At the GGA-PBEsol level, monoclinic AuAgIn2Sn6 (No. 5) (on the lattice of AuCuIn2Sn6) shows a theoretical band gap of 0.00 eV.
According to HSE06, orthorhombic ordered Zr0.5Ti0.5O2 (No. 65) has a theoretical band gap of 3.70 eV. Experimentally, Zr0.5Ti0.5O2 (alloy, Pbcn) has a band gap of 3.65 eV (diffuse reflectance at room temperature).
According to MS2, NiAs-type AlAs has a theoretical band gap of 0.00 eV. As measured, AlAs (F-43m) has a band gap of 2.16 eV (298 K).
According to GGA-PBEsol, orthorhombic TaWGeSi3 (No. 38) has a theoretical band gap of 0.00 eV.
At the PBE0@PBE level, MgSn2O5 (Cmcm) shows a theoretical band gap of 3.99 eV.
According to GGA-PBE, rutile ZnF2 (No. 136) (+3% uniaxial strain along [001]) has a theoretical band gap of 3.43 eV. When unstrained ZnF2 (P42/mnm) is measured, the band gap is 7.0 eV.
According to GGA-PBEsol, a 2D sheet of FeSe (+1.6% biaxial strain in its plane) (remark: doubtful) has a theoretical band gap of 0.00 eV.
At the PBE+D3(BJ) level, B1 MgSe shows a theoretical band gap of 1.65 eV. As measured, MgSe (zincblende, F-43m) has a band gap of 4.0 eV.
At the HSE06@PBE level, SnSi4C5 (P3m1) shows a theoretical band gap of 1.80 eV.
At the HSE03 level, rhombohedral In6AlP3Sb4 (No. 160) (at 1.5 GPa) shows a theoretical band gap of 0.00 eV.
At the GGA-PBE level, monoclinic TaVS5 (No. 6) (at 0.5 GPa) shows a theoretical band gap of 0.00 eV.
At the GGA-PBEsol level, monoclinic ordered Ge0.5Si0.5O2 (No. 14) shows a theoretical band gap of 2.98 eV.
At the PBEsol0 level, diamond (C) (+4.5% uniaxial strain along [001], other dimensions held) shows a theoretical band gap of 5.76 eV. In experiments on C (diamond, Fd-3m), the band gap is 5.47 eV (undoped).
According to WC, Hf2TiO6 (I4/mmm) (at 4 GPa) has a theoretical band gap of 1.44 eV.
At the HSE06@PBE level, monoclinic In3GaTeSe3 (No. 8) shows a theoretical band gap of 0.88 eV.
According to SCAN, orthorhombic ordered Hf0.25Zr0.75O2 (No. 25) has a theoretical band gap of 4.68 eV.